DFT results

| crystal | symmetry | system | theory | remark | ω_max(Γ) [1/cm] | measured |
|---|---|---|---|---|---|---|
| Cs2TeI4 | I4/mmm, #139 | - | LDA | without LO-TO splitting | 138 | - |
| PtCu2Al3 | Cmmm, #65 | - | GGA-PBEsol | without LO-TO splitting | 344 | - |
| RhZn2Al | I-4m2, #119 | - | PET-OMat-S (machine-learned potential) | without LO-TO splitting | 280 | - |
| HfZr2N | C2, #5 | uniaxial [100] strain of +1%, laterally clamped | r²SCAN | without LO-TO splitting | 497 | - |
| CaF2 (calcium difluoride) | Pnma, #62 | - | LDA | without LO-TO splitting | 437 | CaF2 (fluorite, Fm-3m): highest zone-centre phonon = 323 cm⁻¹ (single crystal, 300 K, Raman spectroscopy) |
| Ti2PtAl5 | Cmmm | - | GGA-PBEsol | without LO-TO splitting | 382 | - |
| AlAs (aluminium arsenide) | P4_2/mnm, #136 | - | PET-OMat-S (machine-learned potential) | without LO-TO splitting | 367 | AlAs (zinc blende, F-43m): highest zone-centre phonon = 363 cm⁻¹ (Raman) |
| Ga3AlNAs3 | Pmm2, #25 | - | r²SCAN | without LO-TO splitting | 451 | - |
| Ni4Ag | R-3m, #166 | - | r²SCAN | without LO-TO splitting | 282 | - |
| Sr2SeI2 | P-3m1 | on the lattice of Sr2TeI2 | PET-OMAD-S+D3(BJ) (machine-learned potential) | without LO-TO splitting | 157 | - |
| Ti4Ru3Cu | Pmmm, #47 | - | GGA-PBEsol | without LO-TO splitting | 300 | - |
| Mg3ZnSeTe3 | Cm, #8 | under biaxial strain of +1.5% in the (100) plane, other dimensions fixed | PET-OMAD-S (machine-learned potential) | without LO-TO splitting | 273 | - |
| PdPtSn2S8 | P-1 | +1.2% biaxial strain in the (100) plane | rVV10 | without LO-TO splitting | 313 | - |
| IrGa2 | Fm-3m, #225 | - | AM05+SOC | without LO-TO splitting | 189 | - |
| HfZrGe2O8 | I-4m2, #119 | biaxially strained by +1.5% in the (100) plane | r²SCAN | without LO-TO splitting | 892 | - |
| PoGa2S4 | I4/m, #87 | biaxially strained by +3.6% in the (001) plane | GGA-PBEsol | without LO-TO splitting | 391 | - |
| Rh2Cu3 | R-3m | +1.5% biaxial strain in the (0001) plane, other dimensions held | PET-MAD-S 1.6 (machine-learned potential) | without LO-TO splitting | 229 | - |
| Y2ZrP3 | I4/mmm, #139 | - | MACE-MPA-0 (machine-learned potential) | without LO-TO splitting | 324 | - |
| MgCu2S2Se | I-4m2, #119 | - | GGA-PBEsol | without LO-TO splitting | 346 | - |
| CdPb4S5 | Immm, #71 | - | PET-OMAD-S (machine-learned potential) | without LO-TO splitting | 233 | - |
| Pb3SnSeTe3 | P4/mmm, #123 | - | GGA-PBEsol | without LO-TO splitting | 117 | - |
| Nb2VAu | Ama2, #40 | - | SevenNet-0 (machine-learned potential) | without LO-TO splitting | 204 | - |
| ScPt2Ni | P4/mmm, #123 | - | optPBE-vdW | without LO-TO splitting | 246 | - |
| BaLaNi2Bi2 | P-3m1 | - | SevenNet-0 (machine-learned potential) | without LO-TO splitting | 133 | - |
| CuTl3Sb2Te2 | P-4m2, #115 | in the unit cell of CuIn3Sb2Te2 | r²SCAN | without LO-TO splitting | 168 | - |
| Na2Pd3O4 | Immm, #71 | - | r²SCAN | without LO-TO splitting | 576 | - |
| Sn2PbSi | I-42d, #122 | uniaxial strain ε = -2% along [110] | GGA-PBEsol | without LO-TO splitting | 325 | - |
| CdHgSTe | Pmm2, #25 | - | LDA | without LO-TO splitting | 267 | - |
| Ca4PCl5 | C2/m, #12 | in the unit cell of Ca4PBr5 | r²SCAN | without LO-TO splitting | 279 | - |
| Y2GeC | R-3m, #166 | - | PET-OMat-S (machine-learned potential) | without LO-TO splitting | 442 | - |
| MoPt2-type VNi2 | - | uniaxial [001] strain of +3%, laterally clamped | PET-OMAD-S (machine-learned potential) | without LO-TO splitting | 266 | - |
| GeSbTe3 | P2_1/m, #11 | at p = 0.5 GPa | r2SCAN+rVV10 | without LO-TO splitting | 190 | - |